First-principles data

ErPdSb (F-43m)
functional: BEEF-vdW
formation energy: -1.05 eV per atom

LaB₄ (P4/mbm, No. 127)
functional: r²SCAN
formation energy: -0.63 eV per atom

rutile MgF₂ (P4₂/mnm, No. 136)
functional: PBE0
formation energy: -3.70 eV per atom
experiment: formation enthalpy = -1124.2 kJ/mol (298 K)

EuGa₂Se₄ (Fddd, No. 70)
functional: RPBE
formation energy: -0.99 eV per atom

Ba₂HgS₅ (Pnma, No. 62)
functional: MS2
formation energy: -1.28 eV per atom

Li2ZnSnSe4 (Pc)
functional: r2SCAN+rVV10, corrected for spin-orbit coupling
formation energy: -0.93 eV per atom

antifluorite Li₂Se
functional: PET-MAD (a learned potential that was trained on r2SCAN), at its own relaxed structure and not DFT's
formation energy: -1.44 eV per atom
experiment: formation enthalpy = -434.1 kJ/mol, or -1.5 eV/atom (298 K, average of two measurements, calorimetry)

GdSi (Pnma, No. 62)
functional: r²SCAN
formation energy: -0.84 eV per atom

half-Heusler HfNiSn (F-43m)
functional: r2SCAN+rVV10, corrected for spin-orbit coupling
formation energy: -0.70 eV per atom

C15 ZrCr₂ (Fd3̄m, No. 227)
functional: rev-vdW-DF2
formation energy: -0.04 eV per atom

BaB₆ (Pm3̄m, No. 221)
functional: r2SCAN+D4
formation energy: -0.51 eV per atom
experiment: formation enthalpy = -79.6 kcal/mol (298 K)

rutile TiO₂ (P4₂/mnm, No. 136)
functional: GGA-PBE
formation energy: -3.02 eV per atom
experiment: formation enthalpy = -944.6 kJ/mol (rutile, 298.15 K)

hexagonal WC (P6̄m2, No. 187)
functional: r²SCAN
formation energy: -0.15 eV per atom
experiment: formation enthalpy = -9.1 kcal/mol (hexagonal)

RbBO₂ (R3̄c, No. 167)
functional: vdW-DF2
formation energy: -2.52 eV per atom
experiment: formation enthalpy = -971 kJ/mol (298 K)

olivine Tm₂ZnS₄
functional: r2SCANh
formation energy: -2.03 eV per atom

orthorhombic HoFeO₃
functional: PBE+D3
formation energy: -2.50 eV per atom
experiment: formation enthalpy = -1364 kJ/mol (298.15 K, solid-state electrochemical cells and DSC)

GdAlO₃ perovskite (Pnma, No. 62)
functional: HSE06+D3
formation energy: -3.54 eV per atom
experiment: formation enthalpy = -1785 kJ/mol (perovskite, 298 K)

ZrPd (Cmcm), on the r2SCAN structure
functional: RPA
remark: from hcp Zr
formation energy: -0.68 eV per atom
experiment: ZrPd (Cm): formation enthalpy = -122.6 kJ/mol (high-temperature mixing calorimetry at 1400 K)

ZrSiO4 (I41/amd)
functional: HSE06+D3
formation energy: -3.34 eV per atom
experiment: formation enthalpy = -3.5125 eV/atom (zircon)

Cs₃Bi₂I₆Cl₃ (P3̄m1, No. 164)
functional: r2SCANh
formation energy: -1.32 eV per atom

Zr2Ga (I4/mcm)
functional: RPBE
formation energy: -0.45 eV per atom
experiment: formation enthalpy = -0.5535 eV/atom (powder, high-temperature direct synthesis calorimetry)

chiolite (Na₅Al₃F₁₄)
functional: revPBE
formation energy: -3.12 eV per atom
experiment: formation enthalpy = -7580 kJ/mol, or -3.57 eV/atom (298 K, thermochemical tables)

full-Heusler Ru₂TiGe
functional: r2SCAN-L
formation energy: -0.68 eV per atom

cubic Laves phase NdIr₂
functional: r2SCAN, corrected for spin-orbit coupling
formation energy: -0.80 eV per atom
experiment: formation enthalpy = -0.701 eV per atom (give or take 0.016, by direct synthesis calorimetry)

PrPt (Pnma)
functional: BLYP
formation energy: -1.30 eV per atom
experiment: PrPt (Cmcm): formation enthalpy = -206.9 kJ/mol, or -1.072 eV/atom (298 K, high temperature calorimetry)

Mg₇Si₄O₁₄(OH)₂ (C2, No. 5)
functional: PBE+D3
formation energy: -2.68 eV per atom

NaCl-type KH
functional: vdW-DF3-opt2
formation energy: -0.29 eV per atom
experiment: formation enthalpy = -56 kJ/mol, or -0.29 eV/atom (rock salt, 298 K)

chalcopyrite CdSnP₂ (I4̄2d, No. 122)
functional: B3LYP
formation energy: -0.19 eV per atom
experiment: formation enthalpy = -89.8 kJ/mol

demicheleite-(Br) (BiSBr)
functional: B3LYP
remark: it relaxed far from the starting structure
formation energy: -0.57 eV per atom
experiment: formation enthalpy = -168 kJ/mol (give or take 0.02, at 298 K, from decomposition pressures)

Heusler Co₂MnGe
functional: vdW-DF3-opt2
formation energy: -0.23 eV per atom
experiment: formation enthalpy = -127 kJ/mol (give or take 0.031, at 298 K, by direct synthesis calorimetry)

Co₃Al₂Si₃O₁₂ (Ia3̄d, No. 230)
functional: r2SCANh
formation energy: -2.64 eV per atom

Ag8GeS6 (Pna21)
functional: r2SCAN+D3
formation energy: -0.22 eV per atom
experiment: formation enthalpy = -287.9 kJ/mol (powder, 298 K, EMF with Ag4RbI5 solid electrolyte)